Simulation summary

At the DFT-PBEsol level, GeSi3O8 (C2) (+2% (001) biaxial strain, out-of-plane dimension fixed) shows a reciprocal of the direction-averaged inverse hole effective mass of 2.300 m_e.

At the DFT-PBE level, wurtzite AlN (P63mc) shows a B_0 of 194 GPa. Experiment gives it a bulk modulus of 202 GPa (wurtzite).

According to DFT-r2SCAN, SnTaS2 (P63/mmc) has a volume of 21.0 A^3/atom. As measured, it has a volume of 20.49 Å³/atom (diffraction).

At the RPBE level, a two-dimensional crystal of magnesia shows an EA of 1.90 eV.

According to DFT-PBEsol, MnNF (Pmn21) (+2% uniaxial strain along [001]) has an a-axis length of 2.849 Å, a b of 9.554 Å, a c-axis length of 4.688 Å, a D_calc of 4.579 g cm⁻³, a mean nearest-neighbour distance of 1.844 Å and a shortest center-to-vertex distance in the F coordination polyhedron of 1.942 Å.

At the DFT-r2SCAN level, PbSrTl2I6 (C2/m) (biaxially strained by -3% in the (001) plane) shows an average electron effective mass of 0.35 m_e.

According to DFT-PBEsol, ilmenite-type zinc metastannate (R-3) (remark: doubtful) has a relative total energy (Cm phase taken as zero) of -137.6 meV atom⁻¹.

According to PET-OMat-S (machine-learned potential), In3SbP2 (I-4m2) has a volume of 29.6 A^3/atom.

According to MACE-MPA-0 (machine-learned potential), NbMnP (Pnma) (-2% uniaxial strain along [010]) has a strain energy of 1.767 meV atom⁻¹ and a σ (uniaxial, tension positive) of -2.230 GPa.

At the DFT-HSE06 level, AuHO (Aem2) (biaxially strained by -2.4% in the (100) plane) (remark: doubtful: the step to a band edge, which was taken from another method's bands, may not hold here) shows a calculated E_g^dir of 1.327 eV.

At the PET-MAD-S 1.6 (machine-learned potential) level, Nb4AsP3 (P1) shows an E_f of -1.03 eV per atom.

At the DFT-PBEsol level, AlV4C3 MAX phase shows an E_f of -0.60 eV per atom.

At the DFT-PBEsol level, bcc Fe (Im-3m) shows a θ_D from the mean sound velocity of 523.3 K. In experiments on it, the Debye temperature is 467 K (α, bcc).

According to DFT-PBEsol, Cs2Pb2Br3Cl3 (R-3m) (+2% biaxial strain in the (0001) plane, other dimensions held) has a strain energy of 3.945 meV atom⁻¹ and an avg. in-plane stress (+ = tension) of 0.915 GPa.

According to PET-OMat-S+D3(BJ) (machine-learned potential), GaIn3Se3S (P3m1) (pressurized to 8 GPa) (remark: without LO-TO splitting) has a highest Γ-point phonon frequency of 310 cm^-1.

At the LAK level, β-germanium(IV) nitride shows a volume of 12.5 A^3/atom.

According to LDA+U, cobalt(II) chloride (P-3m1) has a maximum site-projected spin moment of 2.614 Bohr magnetons. In experiments on CoCl2 (rhombohedral, R-3m), the ordered moment is 3.1 μB (for Co, neutron diffraction).

At the PW91 level, MnKP (P4/nmm) (biaxially strained by +3% in the (001) plane) (remark: not the ground state) shows a magnetic moment of 0.52 Bohr magnetons per atom.

At the GFN1-xTB (tight binding) level, GeSi2 (C2/m) (uniaxially strained by +1.5% along [100]) (remark: doubtful: the gap is so narrow that the bands may be crossed or inverted) shows a calculated electronic band gap of 0.09 eV.

At the DFT-r2SCAN level, NbTa3N4 (C2) ([010], [100] shear strain component = +3.38%) shows a reciprocal of the direction-averaged inverse hole effective mass of 0.184 m_e, a strain energy of 9.252 meV atom⁻¹ and a σ_shear of 8.081 GPa.

At the DFT-HSE06 level, ScTaCl8 (P2) (-1% biaxial strain in the (001) plane) (remark: doubtful: it includes the strain energy of another functional's geometry) shows a strain energy of 3.623 meV atom⁻¹.

At the PET-MAD-S 1.6 (machine-learned potential) level, NbTaLi2O6 (R3) (biaxially strained by +1.6% in the (0001) plane) shows a volume of 10.7 A^3/atom.

According to PET-OMat-S (machine-learned potential), NbW3GeSi7 (Cm) (remark: without LO-TO splitting) has a highest Γ-point phonon frequency of 413 cm^-1.

At the r²SCAN+rVV10 level, Al9Sr5 (R-3m) shows an average DOS within approximately ±0.4 eV of the Fermi level of 0.409 states/eV per atom.

According to DFT-PBE, Ti2SrPbO6 (Fm-3m) has a calculated electronic band gap of 1.95 eV. When Pb0.5Sr0.5TiO3 (alloy) is measured, the optical gap is 3.55 eV (film).

At the DFT-PBE level, SnTiBa2O6 (P4/mmm) (uniaxially strained by +1.2% along [001]) shows a mean ε_trans of -0.302 %.

According to PW91, Ta2NbN3 (P-62m) (+1.5% shear strain between [1-100] and [11-20]) has an average DOS within approximately ±0.2 eV of the Fermi level of 0.125 states/eV per atom.

At the DFT-r2SCAN level, ZrCr2CN2 (I4mm) (biaxially strained by -1.2% in the (001) plane) shows an average DOS within approximately ±0.2 eV of the Fermi level of 0.401 states/eV per atom, a degree of spin polarisation around E_F of 64.53 %, a maximum site-projected spin moment of 2.827 Bohr magnetons, a strain energy of 5.719 meV atom⁻¹ and an avg. in-plane stress (+ = tension) of -7.248 GPa.

According to MACE-MPA-0 (machine-learned potential), Al3InAg2 (Fmm2) (remark: without LO-TO splitting) has a highest Γ-point phonon frequency of 245 cm^-1.

According to DFT (LDA), zirconium germanate (I-4m2) has a B_0 of 192 GPa. Experiment gives ZrGeO4 (I41/a) a bulk modulus of 238 GPa.

At the DFT-PBE level, Hf2ZrN2 (R-3m) (-1.2% biaxial strain in the (10-10) plane) shows an a-axis length of 3.248 Å, a c-axis length of 23.12 Å, a D_calc of 11.34 g cm⁻³, a mean nearest-neighbour distance of 2.250 Å, a shortest center-to-vertex distance in the Zr coordination polyhedron of 2.290 Å and a d_max from Zr to its first coordination shell of 2.307 Å.

According to DFT-PBEsol, Sc2BiLaO6 (P4/mmm) has an average electron effective mass of 0.83 m_e.